Simulation summary

Compound & Space group & Case & Theory & Remark & Result & experimental value \\
\hline
CuInO₆Si₂ & R32, rhombohedral & - & HISS & doubtful & calculated bandgap energy 2.61 eV & - \\
Hg₂MgSe₅Zn₂ & I4̄m2, tetragonal & - & PET-OMAD-S (machine-learned potential) & - & lowest optical phonon frequency at Γ (imaginary shown as negative) 20.94 cm-1; lattice thermal conductivity (κxx + κyy + κzz)/3 at 300 K 1.228 W/m·K; basal-plane (⊥ c) lattice thermal conductivity at T = 300 K 1.509 W/m·K; Tr(κL)/3 at 300 K with zero isotopic mass variance 1.244 W/m·K & - \\
Cd₆HgS₆Se & R3m, rhombohedral & - & DFT-HSE06 & without LO-TO splitting & maximum zone-center phonon frequency (no LO-TO splitting) 295 cm-1 & - \\
CsNa₂NbO₄ & I4̄2m, tetragonal & -3% biaxial strain in the (001) plane & r2SCAN+D3(BJ) & - & static dielectric constant κ 5.9 & - \\
Al7P3Bi2Sb2 & R3m & - & MS1 & doubtful: it includes the strain energy of another functional's geometry & formation energy from the elements -0.27 eV/atom & - \\
Al₂MgSe₄ & I4̄2m, tetragonal & +3% biaxial strain in the (001) plane, other dimensions held & DFT-r2SCAN & - & calculated bandgap energy 2.44 eV & - \\
SrCa2Te3 & P-3m1 & - & DFT-PBEsol & without LO-TO splitting & maximum zone-center phonon frequency (no LO-TO splitting) 215 cm-1 & - \\
ordered Pd₃Te₁.₅Se₀.₅ & R3, rhombohedral & - & DFT-PBEsol & - & longitudinal acoustic velocity (polycrystalline average) 3.963 km/s; S-wave velocity of the polycrystalline material 1.929 km/s; Debye temperature ΘD from the average sound velocity 237.0 K & - \\
CaSi₂SrZn₂ & P3̄m1, trigonal & - & DFT-r2SCAN & doubtful & electrical resistivity at 300 K 97.9 μΩ-cm & - \\
AlGa₃O₁₀Si₂ & Pnn2, orthorhombic & - & DFT-r2SCAN & - & formation energy from the elements -2.61 eV/atom & - \\
HfRu₃Zr₂ & P4/mmm, tetragonal & - & HSEsol & - & density of electronic states g(E) within roughly 0.4 eV on either side of the Fermi level 0.188 states/eV per atom & - \\
ClF₄NO & I4cm, tetragonal & at 3 GPa & DD-r2SCANH & - & calculated bandgap energy 5.72 eV & - \\
Ba4Cu3Au & P-6m2 & - & DFT-r2SCAN & - & volume 37.2 A^3/atom & - \\
Al₂Cu₂PdPtTi₂ & P4̄m2, tetragonal & - & SCAN & - & volume 14.0 A^3/atom & - \\
AcBrS & P4/nmm, tetragonal & +1.2% uniaxial strain along [001] & DFT-HSE06 & - & volume 32.1 A^3/atom & - \\
tetragonal C₂Sr & - & -1.2% biaxial strain in the (110) plane & DFT-PBEsol & - & volume 18.1 A^3/atom & unstrained C2Sr (I4/mmm): volume 19.09 Å³/atom (diffraction) \\
ordered MgS₀.₈Te₀.₂ & I4̄m2, tetragonal & +0.75% biaxial strain in the (001) plane & SevenNet-0 (machine-learned potential) & without LO-TO splitting & maximum zone-center phonon frequency (no LO-TO splitting) 336 cm-1 & - \\
LaRu2Ge2 & I4/mmm & - & mBEEF & - & density of electronic states g(E) within roughly 0.2 eV on either side of the Fermi level 0.425 states/eV per atom & - \\
Al₆FeHfOs₂Ti₂ & Imm2, orthorhombic & - & AM05 & doubtful & reciprocal of the direction-averaged inverse hole effective mass 0.656 m0 & - \\
Nb₂Rh₃Ta & P4/mmm, tetragonal & - & SG4 & - & density of electronic states g(E) within roughly 0.2 eV on either side of the Fermi level 0.790 states/eV per atom & - \\
L10 AlMn & - & -2.4% biaxial strain in the (110) plane, other dimensions held & DFT-HSE06 & - & calculated bandgap energy 0.00 eV & - \\
GeLaNi₄ & Cmmm, orthorhombic & - & DFT-HSE06 & - & lowest optical phonon frequency at Γ (imaginary shown as negative) 87.63 cm-1 & - \\
C₃MoNbW & Amm2, orthorhombic & - & LAK & - & density of electronic states g(E) within roughly 0.2 eV on either side of the Fermi level 0.491 states/eV per atom & - \\
InMg₂Ru & P6₃/mmc, hexagonal & - & DFT-PBEsol & - & volume 19.1 A^3/atom & - \\
Be₂BiP₃Si₂ & C2, monoclinic & - & N12 & without LO-TO splitting & maximum zone-center phonon frequency (no LO-TO splitting) 632 cm-1 & - \\
Al₂CuTi & Fm3̄m, cubic & - & PET-OMat-S (machine-learned potential) & - & G_Hill 28.72 GPa; Hill Young's modulus EH 79.31 GPa; elastic modulus C11 130.2 GPa; elastic modulus C12 100.9 GPa; elastic modulus C44 44.99 GPa; Poisson's ratio from the Hill-averaged bulk and shear moduli 0.381 & - \\
Ga₄In₂PSb₅ & P3m1, trigonal & -2.4% biaxial strain in the (11-20) plane & DFT-r2SCAN & - & strain component in the direction normal to (112̄0) 1.689 % & - \\
ordered Ga₀.₄Al₀.₆N & I4/mmm, tetragonal & - & DFT-r2SCAN & - & lattice parameter a 2.910 Å; c 20.60 Å; ρ 5.529 g/cc; ⟨dNN⟩ 2.036 Å; shortest center-to-vertex distance in the N coordination polyhedron 2.002 Å; distance from N to its farthest first-shell neighbor 2.081 Å & - \\
AlMo₃TaZr₃ & R3, rhombohedral & - & HISS & - & density of electronic states g(E) within roughly 0.2 eV on either side of the Fermi level 0.693 states/eV per atom & - \\
ordered In₀.₅Ga₀.₅S & R3m, rhombohedral & - & r2SCAN+D4 & - & reciprocal of the direction-averaged inverse hole effective mass 0.419 m0 & - \\
Ga2SbBi & I-42d & on the lattice of Al2SbBi & DFT-r2SCAN & - & ⟨dNN⟩ 2.696 Å; Ga-site bond length averaged over the 4 nearest neighbours 2.715 Å & - \\
Pb₂S₃ & R3̄m, rhombohedral & - & rev-vdW-DF2 & without LO-TO splitting & maximum zone-center phonon frequency (no LO-TO splitting) 215 cm-1 & - \\